Calculated properties

Compound  Space group  Case  Functional  Remark  Result  measured
monoclinic La5ScSb6 (lanthanum scandium antimonide)  C2/m  -  OFR2  doubtful: it includes the strain energy of another functional's geometry  heat of formation -1.33 eV/atom  -
tetragonal Li10Zn4O9 (lithium zinc oxide)  P42/nmc  -  hybrid DFT (HSE06)  -  electron effective mass 0.52 m_0  -
XeC2O4F2  C2/m  at 3 GPa  rVV10  -  longest O–neighbour distance in the first coordination sphere 1.171 Å; volume change -14.18 %  -
orthorhombic GaAlPSb  Pmc21  in the unit cell of GaAlAsSb  N12-SX  -  theoretical band gap Eg 0.89 eV  -
monoclinic SeOCl2  P21/m  at 2 gigapascals  HSEsol  -  theoretical smallest direct gap 4.105 eV; median photon energy hν for optical transitions 6.876 eV  -
chalcopyrite silver gallium sulfide  I-42d  (100) in-plane biaxial strain of +2.4%  DFT-PBEsol  -  hole effective mass mh* harmonically averaged over directions 0.349 m_0; median photon energy hν for optical transitions 5.046 eV; elastic strain energy 4.661 meV atom⁻¹; average in-plane normal stress (+ tensile, − compressive) 1.540 GPa  -
β-vanadium pentoxide  P21/m  -  MACE-MPA-0+D3(BJ) (machine-learned potential)  -  V/N 11.7 Å3/atom  V2O5 (Pmmn): volume = 12.65 Å³/atom (diffraction)
monoclinic LuScC3N6  Cm  -  hybrid DFT (HSE06)  -  reflectance (589 nm) 14.80 %; refractive index at a wavelength of 589 nm 2.251; optical constant k at λ = 589 nm 0.000; refractive index at a wavelength of 193 nm 2.287; optical constant k at λ = 193 nm 1.280  -
trigonal Ta3V2CN4  P3m1  -  PET-OMat-S (machine-learned potential)  -  minimum optical phonon frequency ω_min at the Γ point (imaginary modes negative) 74.63 cm^-1  -
orthorhombic Os4O5 (osmium oxide)  Cmcm  in the unit cell of Fe4O5  DFT (r2SCAN)  -  density of states N(E) averaged over approximately EF ± 0.4 eV 0.654 states/eV per atom  -
HfZrVSe6  P3m1  -  hybrid DFT (HSE06)  -  theoretical band gap Eg 0.00 eV  -
hexagonal intermetallic TaNbPd6  P-6m2  biaxially strained by +2% in the (11-20) plane, cell otherwise fixed  r2SCAN+SOC  -  density of states N(E) averaged over approximately EF ± 0.2 eV 0.496 states/eV per atom  -
Tl5Br4I  C2/m  -  DFT-PBEsol  doubtful  hole effective mass mh* harmonically averaged over directions 0.355 m_0  -
CuPN2  I-42d  -2.4% biaxial strain in the (001) plane  PET-MAD-S 1.6 (machine-learned potential)  -  V/N 9.3 Å3/atom  -
orthorhombic Al2NbVO8 (aluminum niobium vanadium oxide)  Pmma  -  hybrid DFT (HSE06)  -  theoretical smallest direct gap 4.662 eV  -
BeCdSiO4  I-4  -  PBEsol+D3(BJ)  -  hole effective mass mh* harmonically averaged over directions 1.928 m_0  -
triclinic C10H6Se2  P-1  -  HSE06+D3  -  theoretical band gap Eg 3.11 eV  -
CsCl-type indium monoselenide  -  -  HSE12s  -  density of states N(E) averaged over approximately EF ± 0.2 eV 0.241 states/eV per atom; average band velocity magnitude at EF 11.36 10⁵ m/s  -
hexagonal intermetallic Mg4IrPtAl2  P-6m2  biaxially strained by +2% in the (0001) plane, cell otherwise fixed  hybrid DFT (HSE06)  -  density of states N(E) averaged over approximately EF ± 0.2 eV 0.361 states/eV per atom; average in-plane normal stress (+ tensile, − compressive) 5.109 GPa  -
Co2Cu3In5  P3m1  -  AM05  doubtful  density of states N(E) averaged over approximately EF ± 0.2 eV 0.621 states/eV per atom  -
FeCo4Ga5  P4/mmm  -  DFT (r2SCAN)  doubtful  density of states N(E) averaged over approximately EF ± 0.2 eV 0.446 states/eV per atom; spin polarization ratio near the Fermi energy -14.63 %; max. atomic spin moment ms 2.628 Bohr magnetons  -
tetragonal Cs3FeS4 (cesium iron sulfide)  I4/mmm  -  DFT-PBEsol  not the ground state  V/N 34.0 Å3/atom  -
trigonal Hf3SnS5Se3  P3m1  -  HSE06+D3(BJ)  -  theoretical smallest direct gap 1.740 eV  -
triclinic HfPtSe4 (hafnium platinum selenide)  P1  -  MACE-MPA-0+D3(BJ) (machine-learned potential)  -  V/N 22.9 Å3/atom  -